RhMg (space group R3̄m) by PET-OMAD-S (machine-learned potential) -> shear modulus (Hill average) 62.64 GPa, Young's modulus (Hill average) 160.4 GPa, elastic constant C11 180.0 GPa, elastic constant C12 92.38 GPa, elastic constant C44 79.58 GPa, highest zone-centre vibration of the computed cell 307.1 cm⁻¹
Mo₃S₂SeTe₃ (space group Cm) by HSE06+D3(BJ) -> calculated smallest direct gap 1.694 eV
tetragonal BiOBr (space group P4/nmm) by optB88-vdW -> calculated band gap 2.13 eV; vs expt.: band gap = 2.83 eV (powder, diffuse reflectance)
NaLi₂BrI₂ (space group I4/mmm), at a pressure of 3 GPa by AM05 -> volume 23.9 Å³/atom
LiHfRhGe (space group F4̄3m) by PET-OMAD-S (machine-learned potential) (remark: without LO-TO splitting) -> highest zone-center phonon frequency 398 cm-1
Ba₄CaBi₂O₂ (space group P4/mmm) by PBEsol -> elastic constant C44 20.89 GPa, highest zone-centre vibration of the computed cell 404.5 cm⁻¹, energy of mixing from Ba5Bi2O2 and Ca5Bi2O2 in the P4/mmm structure -14.95 meV/atom, Poisson's ratio (Hill average) 0.292, longitudinal speed of sound in a polycrystal 3.318 km/s, transverse speed of sound in a polycrystal 1.798 km/s
Ti₂Mo₂S₅Te₃ (space group P3m1), +1.5% [11̄00] uniaxial strain by HSE12s -> density of states within about 0.4 eV of the Fermi level 0.210 states/eV per atom
In₂B₂PSbAs₂ (space group Pm) by r2SCAN -> density 5.523 g/cm³, β of the conventional cell 90.06 °